Compound  Symmetry  System  Theory  Remark  Result  experiment
Sr₃Sb₂P  No. 189  applied [11̄00]–[112̄0] shear of +3.6%  GAM  -  energy relative to the unstrained cell 2.538 meV/atom; shear stress 0.626 GPa  -
1T-tantalum ditelluride  No. 164  -  rVV10  -  volume 28.2 Å³/atom  TaTe2 (C2/m): volume = 26.32 Å³/atom (diffraction)
TiNb₄  No. 87  at 6 GPa  r2SCAN  -  lattice constant a 7.256 Å; lattice constant c 3.264 Å; density 8.107 g/cm³; mean distance to the nearest neighbour 2.778 Å; shortest distance from Ti to its first shell of neighbours 2.850 Å; longest distance from Ti to its first shell of neighbours 3.264 Å  -
VSn₃Se₈  No. 164  -  rev-vdW-DF2  -  density of states within about 0.4 eV of the Fermi level 0.341 states/eV per atom; spin polarisation near the Fermi level 60.54 %; largest spin moment on one atom 1.466 μB  -
InYPd₅AsP  No. 99  -  rSCAN  -  calculated band gap 0.00 eV  -
La2Nb2SiO9  C2/m  -  PBEsol  doubtful: the gap is so narrow that the bands may be inverted  electron effective mass 2.15 m_e  -
Sc5PSe4  I4/m  -  r2SCAN  -  volume 20.2 Å³/atom  -
Co₂Pd₂Cu₃  No. 44  -1% [100] uniaxial strain  HSE06  -  density of states within about 0.2 eV of the Fermi level 0.283 states/eV per atom; spin polarisation near the Fermi level -27.66 %; largest spin moment on one atom 2.409 μB  -